First-principles data

Within DFT-PBEsol, NbSiC2 (R3m) (+0.75% uniaxial strain along [1-100]) is found to have a density of states within about 0.2 eV of the Fermi level of 0.450 states/eV per atom, a mean Fermi velocity of 3.456 10⁵ m/s, an energy relative to the unstrained cell of 0.526 meV/atom and a uniaxial stress, positive in tension of 2.360 GPa.
Within DFT-PBEsol, CoPdBiAs (Pmm2) is found to have a density of states within about 0.2 eV of the Fermi level of 0.728 states/eV per atom.
Within optB88-vdW, FeCoSi4 (R-3m) is found to have a density of states within about 0.2 eV of the Fermi level of 0.606 states/eV per atom.
Ru2NF2Cl (Pmmm) was studied in AM05, where its density of states within about 0.2 eV of the Fermi level equals 0.541 states/eV per atom.
Within rev-vdW-DF2, niobium(IV) oxide (P-3m1) is found to have a density of states within about 0.2 eV of the Fermi level of 0.968 states/eV per atom and a mean Fermi velocity of 2.307 10⁵ m/s.
BiTaSe4 (P-6m2) (under biaxial strain of -1.5% in the (0001) plane) was studied in DFT-r2SCAN, where its density of states within about 0.2 eV of the Fermi level equals 0.698 states/eV per atom.
B2 CuZr was studied in DFT-PBEsol, where its density of states within about 0.2 eV of the Fermi level equals 1.354 states/eV per atom and its mean Fermi velocity equals 3.060 10⁵ m/s.
Sc2AuCdGe2 (Pmm2) was studied in DFT-PBEsol, where its density of states within about 0.2 eV of the Fermi level equals 0.502 states/eV per atom.
Within DFT-PBEsol, Au4InSn (R3) is found to have a density of states within about 0.2 eV of the Fermi level of 0.295 states/eV per atom.
CaCuOS (Cmcm) was studied in WC, where its density of states within about 0.2 eV of the Fermi level equals 0.602 states/eV per atom.
Within PBEsol+D3, CuAuO2 (P-3m1) is found to have a density of states within about 0.2 eV of the Fermi level of 0.916 states/eV per atom and a mean Fermi velocity of 2.186 10⁵ m/s.
TiCrO2Br2 (Pmm2) (on the lattice of TiCrO2Cl2) was studied in rVV10, where its density of states within about 0.2 eV of the Fermi level equals 0.589 states/eV per atom, its spin polarisation near the Fermi level equals 97.46 % and its largest spin moment on one atom equals 2.501 μB.
Within vdW-DF2, TiMoSi2 (Pmn2_1) is found to have a density of states within about 0.2 eV of the Fermi level of 0.497 states/eV per atom.
Within DFT-PBE, BaSrNb2O6 (Fm-3m) is found to have a density of states within about 0.2 eV of the Fermi level of 0.265 states/eV per atom.
Within PBE+rVV10L, VPt2Se6 (C2/m) (-4.5% biaxial strain in (001), no Poisson relaxation) is found to have a density of states within about 0.2 eV of the Fermi level of 0.445 states/eV per atom, a spin polarisation near the Fermi level of 65.03 % and a largest spin moment on one atom of 1.347 μB.
Within DFT-PBE, Ba2Pd4PAs3 (P4mm) (under biaxial strain of -1% in the (110) plane) (remark: doubtful) is found to have a density of states within about 0.2 eV of the Fermi level of 0.404 states/eV per atom and an energy relative to the unstrained cell of 1.127 meV/atom.
Within PBE+D3(BJ), tantalum diarsenide (I4/mmm) is found to have a density of states within about 0.2 eV of the Fermi level of 0.433 states/eV per atom and a mean Fermi velocity of 9.060 10⁵ m/s.
Within DFT-PBEsol, Hf2Nb2C3N (R3m) (constrained to the Hf2Zr2C3N lattice) is found to have a density of states within about 0.2 eV of the Fermi level of 0.383 states/eV per atom.
Ca2AuAg (Fm-3m) was studied in DFT (LDA), where its density of states within about 0.2 eV of the Fermi level equals 0.644 states/eV per atom and its mean Fermi velocity equals 6.661 10⁵ m/s.
rock-salt HfC (Fm-3m) was studied in DFT-PBE, where its density of states within about 0.2 eV of the Fermi level equals 0.133 states/eV per atom, its shear modulus (Hill average) equals 195.4 GPa, its Young's modulus (Hill average) equals 465.6 GPa, its elastic constant C11 equals 529.4 GPa, its elastic constant C12 equals 112.4 GPa and its elastic constant C44 equals 187.2 GPa. Experimentally, HfC (Fm-3m) has a shear modulus of 182 GPa (NaCl type, 298 K, sample density 11.94 g/cm3, not fully dense), a Young's modulus of 460 GPa, a C11 of 500 GPa, a C12 of 114 GPa (B1 NaCl, 298 K) and a C44 of 180 GPa (B1 NaCl, 298 K).
Within DFT-PBE, rhombohedral elemental antimony (R-3m) (remark: doubtful) is found to have a density of states within about 0.2 eV of the Fermi level of 0.058 states/eV per atom.
L10 NiPt (P4/mmm) was studied in DFT (LDA), where its density of states within about 0.2 eV of the Fermi level equals 1.820 states/eV per atom, its mean Fermi velocity equals 3.040 10⁵ m/s and its largest spin moment on one atom equals 0.000 μB. Experiment gives Ni0.5Pt0.5 (alloy, Fm-3m) an ordered moment of 0.28 μB (for Ni, magnetic diffuse neutron scattering).
Within DFT-PBEsol, AgAuCuSn (P3m1) (under biaxial strain of -3% in the (0001) plane) is found to have a density of states within about 0.2 eV of the Fermi level of 0.406 states/eV per atom, a mean Fermi velocity of 9.137 10⁵ m/s and a mean in-plane stress, positive in tension of -2.796 GPa.
Within rev-vdW-DF2, Ti2NbS2Se4 (P3m1) is found to have a density of states within about 0.2 eV of the Fermi level of 0.420 states/eV per atom.